Computed values

BaPbTi2O6 in Amm2, +1.6% uniaxial strain along [001], other dimensions held / DFT-PBEsol / nearest-neighbor distance averaged over all atoms: 2.024 angstrom / shortest bond length from Ba to its first coordination sphere: 2.770 angstrom / d_max from Ba to its first coordination shell: 2.986 angstrom
ScTaO₄ in P4̄m2 / DFT-PBE / mass per unit volume: 7.448 g/cm3 / nearest-neighbor distance averaged over all atoms: 2.024 angstrom / cell length a: 3.516 angstrom / c-axis length: 5.228 angstrom / average nearest-neighbor distance at the 4-coordinate Sc site: 2.062 angstrom
WMoS₃Se in Cm / r2SCAN+rVV10 / computed direct gap E_g,dir: 1.739 eV
GeSi₁₁ in R3 / optB88-vdW / m_e*: 0.28 m_0
CoZn in P6̄m2, +2.25% (0001) biaxial strain / revPBE / lowest zone-center optical phonon frequency (negative if imaginary): 134.4 cm-1
β-cristobalite SiO₂ in I4̄2d / GW (G0W0@PBE) / computed direct gap E_g,dir: 8.764 eV [measured: SiO2 (P42/mnm): optical gap 8.75 eV (single crystal, 290 K, optical absorption threshold)]
SnGe₃Se₄ in Pm, under uniaxial strain of -3.6% in the [010] direction, other dimensions fixed / DFT-HSE06 / computed direct gap E_g,dir: 0.984 eV
CoB in Cmcm / DFT-r2SCAN / N(E_F): 0.312 states/eV per atom / mean Fermi velocity ⟨v_F⟩: 3.362 10⁵ m/s
Ca₃WO₆ in R3̄ / DFT-PBEsol / total (electronic + ionic) dielectric constant: 13.8 [measured: Ca3WO6 (P21/c): static permittivity 15.3 (polycrystal, microwave dielectric measurement)]
Sc₄InGaN₆ in C2/m, -4.5% biaxial strain in (001), no Poisson relaxation / DFT-PBE (remark: doubtful) / m_e*: 0.50 m_0
AgCrS₂ in R3m, under uniaxial strain of +2% in the [0001] direction, other dimensions fixed / DFT-r2SCAN / highest spin magnetic moment among all atomic sites: 3.049 μ_B / strain energy per atom: 3.782 meV atom⁻¹ / uniaxial stress (tension positive): 3.343 GPa [measured: AgCrS2 (R3m): ordered moment 2.66 μB (for Cr, at 1.5 K, by neutron diffraction, on a powder)]
BaSrTi₂O₆ in P4/mmm, +4.5% shear deformation between [110] and [001] / DFT-r2SCAN (remark: doubtful) / hole effective mass (harmonic mean over directions): 1.208 m_0
ZnHgSe₂ in P4̄m2 / Stillinger-Weber (force field) / C44: 23.32 GPa / ν (Hill average): 0.331 / speed of sound (longitudinal, polycrystalline): 3.546 km s⁻¹ / polycrystalline transverse sound velocity: 1.781 km s⁻¹ / Debye temperature derived from elastic moduli: 202.6 K
rock-salt NbC in Fm3̄m / DFT-PBEsol / mean atomic volume: 11.0 Å3/atom [measured: volume 11.16 Å³/atom (diffraction)]
Cs₂MnNiI₆ in P3̄m1, under uniaxial strain of -1.2% in the [11̄00] direction / DFT-PBE / ⟨ε_⊥⟩: 0.275 %
WMoSi₄ in P2, -2.4% biaxial strain in (001), no Poisson relaxation / DFT-PBEsol / nearest-neighbor distance averaged over all atoms: 2.500 angstrom / shortest bond length from Si to its first coordination sphere: 2.490 angstrom / d_max from Si to its first coordination shell: 2.676 angstrom